[MACE-MPA-0 (machine-learned potential)] orthorhombic SnSi₂Ge₃ [Imm2, orthorhombic], -1.2% biaxial strain parallel to (001) (remark: without LO-TO splitting): ω_max(Γ) = 307 1/cm
[r2SCAN] wurtzite zinc sulphide [P6₃mc, hexagonal] (remark: doubtful; without LO-TO splitting): ω_max(Γ) = 340 1/cm; vs experiment: ZnS (F-43m): highest zone-centre phonon = 276.9 cm⁻¹ (inelastic neutron scattering at room temperature)
[PBEsol] cubic MgAg₂In [Fm-3m, cubic] (remark: without LO-TO splitting): ω_max(Γ) = 207 1/cm
[PET-OMAD-S+D3(BJ) (machine-learned potential)] orthorhombic In₂GaP₂As [Imm2, orthorhombic] (remark: without LO-TO splitting): ω_max(Γ) = 364 1/cm
[PBEsol] hexagonal actinium iodide (AcI₃) [P6₃/m, hexagonal] (remark: without LO-TO splitting): ω_max(Γ) = 111 1/cm
[MACE-MPA-0 (machine-learned potential)] hexagonal HfMoN₂ [P-6, hexagonal] (remark: without LO-TO splitting): ω_max(Γ) = 452 1/cm
[LDA] ordered Sn₀.₅Ge₀.₅Se, sheet, uniaxially strained by -1% along a shortest lattice vector (remark: without LO-TO splitting): ω_max(Γ) = 224 1/cm
[BLYP] SrZrN2 [R-3m], -1.6% biaxial strain in the (0001) plane (remark: without LO-TO splitting): ω_max(Γ) = 585 1/cm
[SevenNet-0 (machine-learned potential)] tetragonal Rb₂PbSnF₆ [P4/mmm, tetragonal] (remark: without LO-TO splitting): ω_max(Γ) = 347 1/cm
[SevenNet-0 (machine-learned potential)] hexagonal Pt₂Sb₃ [P6₃/mmc, hexagonal] (remark: without LO-TO splitting): ω_max(Γ) = 128 1/cm
[MACE-MPA-0 (machine-learned potential)] tetragonal CuMn₇C₂ [P4/mmm, tetragonal] (remark: without LO-TO splitting): ω_max(Γ) = 623 1/cm
[PBE] trigonal palladium ditelluride (PdTe₂) [P-3m1, trigonal], at 1.5 gigapascals (remark: without LO-TO splitting): ω_max(Γ) = 179 1/cm
[MACE-MPA-0 (machine-learned potential)] tetragonal Mg₃SSe₂ [I-4m2, tetragonal] (remark: without LO-TO splitting): ω_max(Γ) = 320 1/cm
[LDA] 4H-silver [P6₃/mmc, hexagonal] (remark: without LO-TO splitting): ω_max(Γ) = 187 1/cm
[PBEsol] aluminum nitride (AlN), same cell size and shape as GaN (remark: without LO-TO splitting): ω_max(Γ) = 651 1/cm; vs experiment: AlN (F-43m): highest zone-centre phonon = 646 cm⁻¹ (film, infrared spectroscopic ellipsometry)
[PET-OMAD-S+D3(BJ) (machine-learned potential)] WMoS2Te2 [P-6m2], +1% uniaxial strain along [0001], other dimensions held (remark: without LO-TO splitting): ω_max(Γ) = 425 1/cm
[PET-OMat-S (machine-learned potential)] tetragonal RuCo₄Si₁₀ [I4/mmm, tetragonal] (remark: without LO-TO splitting): ω_max(Γ) = 374 1/cm
[AM05] MoAg [P4/mmm] (remark: without LO-TO splitting): ω_max(Γ) = 220 1/cm
[MACE-MPA-0 (machine-learned potential)] rhombohedral Rh₅PtB₆ [R32, rhombohedral] (remark: without LO-TO splitting): ω_max(Γ) = 500 1/cm
[PET-MAD-S 1.6 (machine-learned potential)] trigonal GaBP₂ [P3m1, trigonal], uniaxially strained by +2% along [0001], zero transverse strain (remark: without LO-TO splitting): ω_max(Γ) = 685 1/cm
[GFN1-xTB (tight binding)] orthorhombic ordered Ge₀.₁₂₅Si₀.₈₇₅ [Pmm2, orthorhombic], +4.5% shear deformation between [100] and [010] (remark: without LO-TO splitting): ω_max(Γ) = 442 1/cm
[PET-MAD-S 1.6 (machine-learned potential)] trigonal PbSi₅C₆ [P3m1, trigonal] (remark: without LO-TO splitting): ω_max(Γ) = 900 1/cm
[LDA] rhombohedral ordered In₀.₅Ga₀.₅Se [R3m, rhombohedral], at 4 gigapascals (remark: without LO-TO splitting): ω_max(Γ) = 287 1/cm
[SevenNet-l3i5 (machine-learned potential)] Heusler Ru₂FeSn (remark: without LO-TO splitting): ω_max(Γ) = 214 1/cm